Q: What does GFN1-xTB (tight binding) give for SiC3 (space group Imm2) (uniaxial [100] strain of +1%)?
A: The hole eff. mass (directional harmonic avg.) is 1.049 m_0, the elastic strain energy is 1.319 meV atom⁻¹ and the uniaxial stress (tension positive) is 5.038 GPa.

Q: What does PBE give for InAu7O4 (space group C2/m) (under biaxial strain of +3% in the (100) plane) (remark: doubtful)?
A: The hole eff. mass (directional harmonic avg.) is 2.043 m_0.

Q: What does rev-vdW-DF2 give for orthorhombic GeS (space group Pnma) (+2.4% biaxial strain in the (100) plane) (remark: doubtful)?
A: The hole eff. mass (directional harmonic avg.) is 0.540 m_0.
Experiment gives unstrained GeS (orthorhombic layered, Pnma) a hole mass of 1.59 m_e (along b, 77 K, ARPES).

Q: What does revPBE give for Ga6P5As (space group P-4m2) (uniaxially strained by +1% along [100], zero transverse strain)?
A: The hole eff. mass (directional harmonic avg.) is 0.203 m_0.

Task: estimate the r2SCAN result for GaSc5N6 (space group Amm2) (under biaxial strain of -1.5% in the (001) plane).
Answer: hole eff. mass (directional harmonic avg.) 0.391 m_0, elastic strain energy 5.085 meV atom⁻¹ and mean in-plane stress σ∥ (positive = tensile) -4.004 GPa

Task: estimate the PBEsol result for MgLaLuO4 (space group I4mm) (P = 6 GPa).
Answer: hole eff. mass (directional harmonic avg.) 2.354 m_0

Q: What does PBEsol give for Sc2O3 (space group C2/m) (-3.6% uniaxial strain along [001], other dimensions held)?
A: The hole eff. mass (directional harmonic avg.) is 2.236 m_0, the elastic strain energy is 14.16 meV atom⁻¹ and the uniaxial stress (tension positive) is -10.46 GPa.

Task: estimate the PBEsol result for Cs2RbInF6 (space group Fm-3m).
Answer: hole eff. mass (directional harmonic avg.) 1.778 m_0

Q: What does GFN1-xTB (tight binding) give for hexagonal BN (under biaxial strain of +1% in the (0001) plane) (remark: doubtful)?
A: The hole eff. mass (directional harmonic avg.) is 1.274 m_0.

Task: estimate the LDA result for Hf3PtS8 (space group P2/m).
Answer: hole eff. mass (directional harmonic avg.) 0.566 m_0

Q: What does PBEsol give for WMo3O8 (space group Pmm2)?
A: The hole eff. mass (directional harmonic avg.) is 0.471 m_0.

Task: estimate the WC result for rutile SnO2 (under biaxial strain of +2% in the (001) plane).
Answer: hole eff. mass (directional harmonic avg.) 1.479 m_0

Task: estimate the r2SCAN+rVV10 result for PbMgS2 (space group R3m).
Answer: hole eff. mass (directional harmonic avg.) 0.707 m_0

Q: What does PBEsol give for Li2TiTeO6 (space group R3) (remark: doubtful: two programs disagree under PBEsol)?
A: The hole eff. mass (directional harmonic avg.) is 2.336 m_0.

Q: What does PBE+D3(BJ) give for Sn2HfS6 (space group P-3m1) (under biaxial strain of -1% in the (0001) plane)?
A: The hole eff. mass (directional harmonic avg.) is 0.918 m_0, the elastic strain energy is 2.323 meV atom⁻¹ and the mean in-plane stress σ∥ (positive = tensile) is -1.638 GPa.

Q: What does PBE give for karrooite (MgTi2O5) (under biaxial strain of -2% in the (100) plane) (remark: doubtful)?
A: The hole eff. mass (directional harmonic avg.) is 1.011 m_0.

Task: estimate the GLLB-SC result for PbZnS2 (space group R3m).
Answer: hole eff. mass (directional harmonic avg.) 0.714 m_0

Q: What does r2SCAN give for Bi3SbSe6 (space group R3m) (remark: doubtful: the gap is so narrow that the bands may be inverted)?
A: The hole eff. mass (directional harmonic avg.) is 0.126 m_0.

Q: What does SCAN give for Li6SbBi (space group R-3m) (+1% biaxial strain in the (0001) plane)?
A: The hole eff. mass (directional harmonic avg.) is 0.224 m_0 and the mean in-plane stress σ∥ (positive = tensile) is 0.915 GPa.

Q: What does r2SCAN+rVV10 give for WMoS2Se2 (space group Cm) (under biaxial strain of -1.5% in the (100) plane)?
A: The hole eff. mass (directional harmonic avg.) is 0.873 m_0.

Task: estimate the PBEsol result for InGa4ScN6 (space group Cm) (lattice fixed to that of InGa4AlN6) (remark: doubtful).
Answer: hole eff. mass (directional harmonic avg.) 0.550 m_0

Task: estimate the PBE result for La2HgSnO6 (space group R-3) (remark: doubtful).
Answer: hole eff. mass (directional harmonic avg.) 1.614 m_0

Task: estimate the r2SCAN result for CuIn5S4Se4 (space group Cmm2) (remark: doubtful).
Answer: hole eff. mass (directional harmonic avg.) 1.336 m_0

Q: What does PBEsol give for cubic perovskite BaZrO3 (remark: doubtful)?
A: The hole eff. mass (directional harmonic avg.) is 1.182 m_0.